formula  symmetry  system  theory  remark  result  measured
aluminum gallium oxide (Al3GaO6)  Pc, no. 7  -  hybrid DFT (HSE06)  -  calculated band gap Eg 6.34 eV  Al3GaO6 (alloy, R-3c): band gap 7.88 eV (film, XPS energy-loss onset)
phenacite-type germanium nitride  -  +3.6% shear, axes [1-100] and [11-20]  DFT (PBEsol)  -  ε(0) 10.3  Ge3N4 (phase not stated): static permittivity 6.5 (film)
intermetallic NbAu4  I4/m, no. 87  -2.4% strain along [001], no Poisson relaxation  PBEsol+DMFT  -  maximum long-time d-shell magnetic moment in the paramagnetic phase 0.501 Bohr magnetons; highest instantaneous on-site magnetic moment of the d electrons 1.847 Bohr magnetons; quasiparticle mass enhancement 1/Z 1.273  -
yttrium tantalum arsenide (YTaAs)  I4/mmm, no. 139  -  HSEsol  -  atomic volume 19.8 Å^3/atom  -
francium cadmium chloride (FrCdCl3)  Pm-3m, no. 221  +1.5% shear, axes [110] and [001]  r²SCAN+SOC  -  strain energy per atom 0.334 meV per atom; σ_shear 0.242 GPa  -
Cu4Zr2Se3S3  Cm, no. 8  under biaxial strain of -4.5% in the (001) plane  DFT (PBEsol)  -  atomic volume 18.3 Å^3/atom  -
niobium vanadium aluminum nitride (Nb2VAlN2)  Imm2, no. 44  -  DFT (PBEsol)  -  GH 92.85 GPa; modulus of elasticity (Hill average) 242.7 GPa; isotropically averaged Drude plasma energy 3.341 eV; bulk resistivity × MFP, directional mean 15.11 10⁻¹⁶ Ω m²; ν (Hill average) 0.307; longitudinal sound velocity vl (polycrystalline) 7.126 km s⁻¹  -
LiBaAlSb2  I-4m2  -  MACE-MPA-0 (machine-learned potential)  -  B0 33 GPa  -
Zn6SSe5  P3m1  -  PET-OMat-S (machine-learned potential)  -  formation energy -0.72 eV/atom  -
cesium strontium bismuth bromide (CsSrBiBr6)  P312, no. 149  -  CAM-B3LYP  -  calculated direct gap Eg,dir 7.157 eV  -
titanium tantalum niobium nitride (TiTa2Nb3N6)  P3m1, no. 156  -  DFT (r2SCAN)  -  bulk resistivity at room temperature 52.9 uOhm cm  -
Pt4AgTiCu4  Pmmm  -1.5% biaxial strain in the (100) plane  DFT (r2SCAN)  -  average DOS within approximately ±0.2 eV of the Fermi level 0.456 states/eV per atom; strain energy per atom 4.292 meV per atom; average of the two in-plane principal stresses (tension taken as positive) -3.332 GPa  -
Zr2SiSb3  P-4m2, no. 115  -  HISS+SOC  -  calculated band gap Eg 0.00 eV  -
Sr2Mg2HfScAu4  C222, no. 21  -  DFT (PBEsol)  -  minimum optical phonon frequency ω_min at the Γ point (imaginary modes negative) 54.46 1/cm  -
NbW3S8  R-3m  -  DFT-LDA  -  average DOS within approximately ±0.4 eV of the Fermi level 0.387 states/eV per atom  -
PbGe3  R-3m  -  DFT (PBEsol)  without LO-TO splitting  highest Γ-point phonon frequency 256 1/cm  -
LiAgCdSiSe3Te  P1, no. 1  -  SevenNet-l3i5 (machine-learned potential)  -  GH 11.86 GPa; modulus of elasticity (Hill average) 31.87 GPa; frequency of the highest optical mode at Γ in the computed cell 395.6 1/cm; ΔH_mix relative to Ag2CdSiSe3Te (Cm) and Li2CdSiSe3Te (Cm) -1.251 meV per atom; ν (Hill average) 0.344; longitudinal sound velocity vl (polycrystalline) 3.238 km s⁻¹  -
AgTlSe  Pnma  -1.6% biaxial strain in the (010) plane  hybrid DFT (HSE06)  -  calculated band gap Eg 1.05 eV  -
TaRhNi2  P4/mmm  -  SCAN  doubtful: it includes the strain energy of another functional's geometry  formation energy -0.45 eV/atom  -
lead tin cadmium telluride (Pb2Sn2CdTe5)  P3m1, no. 156  -  DFT (PBEsol)  -  B0 39 GPa  -
sodium silver gallium oxide (NaAgGa2O4)  R-3m, no. 166  superlattice, 1/1 stacking  hybrid DFT (HSE06)  doubtful  orientationally averaged effective hole mass (harmonic average) 8.878 m₀  -
FrCsAgScCl6  F-43m, no. 216  -  DFT (PBEsol)  without LO-TO splitting  highest Γ-point phonon frequency 293 1/cm  -
strontium magnesium nitride (Sr3MgN)  Pm-3m, no. 221  -  SOGGA  -  isotropically averaged Drude plasma energy 3.027 eV; bulk resistivity × MFP, directional mean 21.09 10⁻¹⁶ Ω m²; ν (Hill average) 0.229; longitudinal sound velocity vl (polycrystalline) 4.465 km s⁻¹; transverse wave speed cT in a polycrystalline solid 2.648 km s⁻¹; Debye temperature from elastic constants 281.9 K  -
CuIn3Sb2Te2  P-4m2, no. 115  -  HISS  -  calculated band gap Eg 0.90 eV  -
indium aluminum gallium nitride (In4AlGaN6)  Pm, no. 6  uniaxial strain ε = +1% along [100]  DFT (PBEsol)  -  strain energy per atom 0.783 meV per atom; uniaxial stress (tension positive) 1.827 GPa  -
intermetallic Li5Ni  P-62m, no. 189  -  DFT (r2SCAN)  -  formation energy 0.13 eV/atom  -
Al3PBi2  P3m1, no. 156  -  DFT (PBEsol)  -  GH 25.67 GPa; modulus of elasticity (Hill average) 66.16 GPa; c11 89.56 GPa; c12 36.03 GPa; c13 27.68 GPa; c33 108.2 GPa  -
Ta3HfW2  P4/mmm  -  HSE12  -  minimum optical phonon frequency ω_min at the Γ point (imaginary modes negative) 40.27 1/cm  -
CdZn3SeTe3  Amm2  -  Stillinger-Weber (force field)  -  B0 64 GPa  -
Cd4SnGeO8  C2/m, no. 12  -  hybrid DFT (HSE06)  -  atomic volume 13.3 Å^3/atom  -
Hg5STe4  Imm2, no. 44  -  DFT (r2SCAN)  without LO-TO splitting  highest Γ-point phonon frequency 234 1/cm  -
KGaSe2  I4/mcm  on the lattice of KGaPo2  DFT (PBEsol)  without LO-TO splitting  highest Γ-point phonon frequency 233 1/cm  -